Simulation summary

| Crystal | measured | Theory | Volume [Å³ per atom] |
|---|---|---|---|
| face-centered cubic Pt | volume = 15.08 Å³/atom (diffraction) | PBEsol | 15.0 |